Simulation summary

PbGe2Cl6 (C2/m) / PBE0 / calculated min. direct gap 4.362 eV
nitronium nitrate (N2O5) (P63/mmc), under 2 GPa / HSE06+D3 / calculated min. direct gap 3.281 eV
Sr2TaNO3 (Immm), +3% biaxial strain in the (001) plane, other dimensions held / HSE06 hybrid DFT / calculated min. direct gap 1.825 eV / average in-plane stress (σxx + σyy)/2 (tensile > 0) 9.407 GPa
C25H20BrNO3 (P1), under 1.5 GPa / r²SCAN+D3(BJ) (remark: doubtful: the cell isn't fully relaxed) / calculated min. direct gap 3.312 eV
Ru2Ge3 (R-3c), (10-10) biaxial strain, ε = -0.5% / mTASK / calculated min. direct gap 0.380 eV [expt.: unstrained Ru2Ge3 (high-temperature, P-4c2): band gap = 0.34 eV (thermal gap)]
PbHg2ZnTe4 (P-4m2) / DFT (PBEsol) / calculated min. direct gap 0.572 eV
stannite Cu2ZnSiS4 (I-42m), (110) biaxial strain, ε = +0.8% / DFT (PBEsol) / calculated min. direct gap 1.200 eV [expt.: unstrained Cu2ZnSiS4 (wurtz-stannite, Pmn21): smallest direct gap = 3.32 eV (300 K)]
SnSe (I4/m), -1.6% biaxial strain in the (001) plane / HSE06 hybrid DFT / calculated min. direct gap 1.692 eV [expt.: unstrained SnSe (orthorhombic (GeS-type, Pnma)): smallest direct gap = 1.07 eV (single crystal, 20 K, photoreflectance)]
Sr4Zr3O10 (I4/mmm) / M05-2X / calculated min. direct gap 8.521 eV
SrMg2Sb2O8 (R-3), (0001) biaxial strain, ε = +0.75% / SCAN+rVV10 / calculated min. direct gap 2.608 eV
87R-SiC, (11-20) biaxial strain, ε = -2.4% / GFN1-xTB (tight binding) / calculated min. direct gap 2.987 eV [expt.: unstrained SiC (cubic, F-43m): smallest direct gap = 6.0 eV (300 K)]
SrMgTi2N4 (P4mm) / HSE12s / calculated min. direct gap 2.161 eV
ZnGeO3 (R-3c), on the lattice of ZnSnO3 / PBE0 / calculated min. direct gap 2.316 eV
Ba2MgUO6 (Fm-3m), +1% biaxial strain in the (111) plane / DFT (PBEsol) / calculated min. direct gap 2.111 eV
RbBrF2 (R-3m) / HSE06 hybrid DFT / calculated min. direct gap 4.550 eV
Ag2ZnSnS4 (Ama2) / TASK / calculated min. direct gap 1.073 eV